Calculated properties

Calculations on tetragonal CuMn5O8 (space group I-4m2) with PBE+U yield a highest spin moment of any atom of 4.550 μ_B.

With r2SCAN meta-GGA, we obtain for triclinic Na4CrO4 (space group P-1) a highest spin moment of any atom of 1.850 μ_B.

With r2SCAN meta-GGA, we obtain for alpha-Fe2O3 (collinear AFM, moments changing sign from one (10-10) plane to the next) a highest spin moment of any atom of 3.969 μ_B and an E − EFM (reference started ferromagnetic) of -290.8 meV per Fe atom. Measurements on Fe2O3 (α, R-3c) find an ordered moment of 4.9 μB (for Fe).

With DFT (PBE), we obtain for tetragonal Y5Co2Sb (space group I4/mcm) a highest spin moment of any atom of 0.010 μ_B.

With WC, we obtain for GdLaO3 (space group P3m1) a highest spin moment of any atom of 6.886 μ_B.

Calculations on CsMnBi (space group P4/nmm) (on the lattice of RbMnBi) with DFT (PBE) yield a highest spin moment of any atom of 3.855 μ_B. In the lab, CsMnBi (P4/nmm) shows an ordered moment of 4.33 μB (for Mn, at 8.5 K, by neutron diffraction, on a powder).

Calculations on tetragonal LaFeAl2O6 (space group I-42m) with DFT (PBE) (remark: not the ground state) yield a highest spin moment of any atom of 4.107 μ_B.

Calculations on rhombohedral Rb2NaCr3F12 (space group R-3m) with PBE+U yield a highest spin moment of any atom of 2.900 μ_B.